Compound, Space group, Case, experimental value, Method, Remark, Result
TiO2, I4/mmm, -, TiO2 (P42/mnm): volume = 10.41 Å³/atom (diffraction), MACE-MPA-0 (machine-learned potential), -, atomic volume 25.8 Å3/atom
cubic BAs, F-43m, -, bulk modulus = 148 GPa (zinc blende), AFQMC, -, bulk modulus K 147 GPa
IrRh3, Pmmm, -, -, PET-OMAD-S (machine-learned potential), -, atomic volume 13.6 Å3/atom
LuF3, Pm-3m, R-3c starting geometry, -, r²SCAN+D3(BJ)-ATM, -, atomic volume 19.3 Å3/atom
Ti2Pt2GaSb, I-42d, -, -, PBEsol, -, Debye temperature from elastic constants 304.4 K
SiGe, R-3m, +2% biaxial strain in the (11-20) plane, -, PET-OMat-S (machine-learned potential), -, lowest optical phonon frequency at Γ (imaginary shown as negative) 55.28 cm⁻¹
HfSeS4, P-1, -, -, optB88-vdW, -, atomic volume 22.1 Å3/atom
GaAl3BAs5, R3m, -, -, r²SCAN+D3(BJ)-ATM, -, formation energy from the elements -0.34 eV per atom
Al, Cmcm, -, Al (Fm-3m): volume = 16.60 Å³/atom (diffraction), rVV10, -, atomic volume 17.7 Å3/atom
SrCaN4, C2, "+2% [010] uniaxial strain, lateral dimensions fixed", -, r2SCAN, -, "near-Fermi-level density of states (DOS, window half-width ≈ 0.2 eV) 0.446 states/eV per atom; strain energy per atom 1.900 meV/atom; uniaxial stress σ (positive in tension) 2.010 GPa"
NaBC, P63/mmc, -, -, LDA, doubtful, direction-averaged optical dielectric constant 8.754; directionally averaged long-wavelength refractive index 2.959
Li3ClI2, Imm2, -, -, LDA, -, atomic volume 26.1 Å3/atom
W4GaGe, P4/mmm, -, -, HSE06, -, calculated bandgap energy 0.00 eV
Zr3O, P6322, -, -, LDA, doubtful: it includes the strain energy of another functional's geometry, formation energy from the elements -1.59 eV per atom
RbCdClBr2, P21/m, -, -, PBEsol, -, bulk modulus K 17 GPa
BiGaSeTe2, R-3m, -, -, r2SCAN, -, "near-Fermi-level density of states (DOS, window half-width ≈ 0.2 eV) 0.043 states/eV per atom"
Ge3C, P3m1, "(10-10) biaxial strain, ε = -0.8%", -, PBEsol, -, e-ph coupling constant 0.535; mean free path of electrons at 300 K 5.657 nm
MgZn2O3, I-4m2, P = 10 GPa, "MgZn2O3 (alloy, P63mc): band gap = 3.99 eV (film, optical transmission)", HSE06, -, calculated minimum direct band gap 3.363 eV
Al4NPAs2, P-42m, +1% biaxial strain in the (001) plane, -, MS2, -, strain energy per atom 1.709 meV/atom; mean in-plane stress σ_∥ (positive = tensile) 1.608 GPa
K3Na6As2P, Immm, -, -, r2SCAN, -, calculated bandgap energy 1.35 eV
Mg2H2O3, P-3m1, "-3% [11-20] uniaxial strain, lateral dimensions fixed", -, r²SCAN+D3(BJ)-ATM, -, strain energy per atom 5.616 meV/atom; uniaxial stress σ (positive in tension) -7.398 GPa
LiCu3TiSe4, P-43m, -, "band gap = 1.86 eV (powder, diffuse reflectance)", HSE06, -, calculated bandgap energy 2.24 eV
TiRu2, Fd-3m, -, -, HISS+SOC, without LO-TO splitting, highest-frequency Γ mode without LO–TO splitting 319 cm⁻¹
Mg2PbSiP4, I-4, -, -, HSE06, -, calculated minimum direct band gap 2.041 eV
Hf2ZrS2Se4, P3m1, -, -, rSCAN, -, hole eff. mass (directional harmonic avg.) 0.290 m_0
Sn4Ge3Si3, Imm2, -, -, r2SCAN, -, "near-Fermi-level density of states (DOS, window half-width ≈ 0.2 eV) 0.028 states/eV per atom"
In2BNSb2, Cm, -, -, PBEsol, -, atomic volume 21.6 Å3/atom
Ni8Sn, I4/mmm, "(001) biaxial strain, ε = +1.5%", -, HSE03, doubtful: it relaxed to a cell whose proportions differ from the given one's by over 8%, "near-Fermi-level density of states (DOS, window half-width ≈ 0.2 eV) 0.410 states/eV per atom; spin polarization near the Fermi level -39.49 %; highest spin moment of any atom 0.814 μ_B; strain energy per atom 4.648 meV/atom; mean in-plane stress σ_∥ (positive = tensile) 3.601 GPa"
Rb2Pt, Fm-3m, -, -, PBEsol, -, conduction-band effective mass 0.61 m_0
CsRbCd2P2, P4mm, +1.6% biaxial strain in the (001) plane, -, r²SCAN+D4+SOC, -, strain energy per atom 2.847 meV/atom; mean in-plane stress σ_∥ (positive = tensile) 0.968 GPa
Sr2PdSe, R-3m, -, -, r2SCAN, -, "mass per unit volume 4.901 g/cm3; mean nearest-neighbor separation 3.126 Å; a-axis length 4.391 Å; lattice parameter c 21.95 Å; ⟨d_NN⟩ (Sr site, 6-fold coordination) 3.126 Å"
In3Al4P6As, R3m, -, -, PET-OMat-S (machine-learned potential), -, modulus of rigidity (Hill average) 37.45 GPa; E_VRH 95.15 GPa; elastic tensor component C11 124.8 GPa; elastic tensor component C12 44.49 GPa; elastic tensor component C13 36.23 GPa; elastic tensor component C33 138.4 GPa